hexagonal TiTaMn4 [No. 186] / PBEsol / mean atomic volume 12.4 Å³/atom
CsHgBi [Cmcm], (010) surface / r2SCAN / surface formation energy 0.16 J/m²
Ti10RhSb5 [I422] / r2SCAN / G-modulus 62.8 GPa / E-modulus 163 GPa
triclinic Cs4Cu3AuTe14Se2 [No. 1] / r2SCAN+rVV10 / mean atomic volume 34.5 Å³/atom
triclinic MoSn3As6 [No. 2] / r2SCAN+rVV10 / computed band-gap energy 0.00 eV
BPTeSe3 [P1] / r2SCAN+rVV10 (remark: the magnetic order is undecided) / magnetic moment per atom 0.02 Bohr magnetons per atom
monoclinic LaNiInRuO6 [No. 4] / r2SCAN+U / magnetic moment per atom 0.00 Bohr magnetons per atom
monoclinic CoPtGa2Te6 [No. 11] / r2SCAN+rVV10 / mean atomic volume 27.6 Å³/atom
cubic Ti3TaFe4Sb4 [No. 215] / r2SCAN / G-modulus 70 GPa / E-modulus 176 GPa
rhombohedral Fe4Ge3F24 [No. 148] / r2SCAN+U+rVV10 / mean atomic volume 11.9 Å³/atom
tetragonal BaCoZnAs2 [No. 119], double counting: fixed, bands: r2scan, kelvin: 600 / r2SCAN+DMFT at 600 K with a fixed double counting, paramagnetic / DMFT gap in the paramagnetic phase 0.0 eV / maximum persistent local magnetic moment along one axis in the paramagnetic state (DMFT) 1.07 μ_B / largest instantaneous local magnetic moment along one axis from DMFT 1.69 μ_B
orthorhombic MnSeO3 [No. 62] / r2SCAN+U+rVV10 / mean atomic volume 12.2 Å³/atom; vs experiment: volume = 12.33 Å³/atom (diffraction)
CoNbF6 [R-3] / r2SCAN+U+rVV10 / mean atomic volume 13.0 Å³/atom
orthorhombic V2GaSn [No. 65] / r2SCAN / computed band-gap energy 0.00 eV
orthorhombic LiZr10CoPd10Pb10 (1 1 0) surface [No. 21] / PBEsol / surface formation energy 1.51 J/m²
orthorhombic Ba3B19O7 [No. 31] / r2SCAN / density 4.17 g cm⁻³ / formation energy with respect to competing phases 44 meV/atom / cohesive energy 6.33 eV per atom
tetragonal Mn2Fe5GaN8 [No. 139] / r2SCAN / density 6.29 g cm⁻³ / formation energy with respect to competing phases 222 meV/atom / cohesive energy 4.53 eV per atom / DOS(EF) 0.21 per eV per atom
monoclinic CrZrSe3F [No. 11] / r2SCAN+rVV10 / mean atomic volume 22.2 Å³/atom
monoclinic FeGeTe3 [No. 9] / r2SCAN+rVV10 / magnetic moment per atom 0.00 Bohr magnetons per atom
monoclinic ZnTi5N6 [No. 12] / PBEsol+DMFT at 600 K / magnetic-ion contribution to the states at the poorer edge of the DMFT gap (0 if there is no gap or a wide band sets it) 0.00 %
tetragonal Li2Ni5MnO8 [No. 131] / r2SCAN+U / density 5.71 g cm⁻³ / formation energy with respect to competing phases 23 meV/atom
rhombohedral Ba2Sr2MnFeTaWO12 [No. 146] / r2SCAN / largest local moment 4.09 μ_B / μ_0M_s 0.00 T / energy by which FM order is favored over the best competing order -37 meV per magnetic atom
ThCr2Si2-type BaRu2As2 / the RPA on formation and cohesion (on r2SCAN's orbitals) (remark: from grey As) / E_f (RPA) -0.73 eV per atom
monoclinic YNbF6 [No. 6] / r2SCAN / density 4.14 g cm⁻³ / cohesive energy 5.69 eV per atom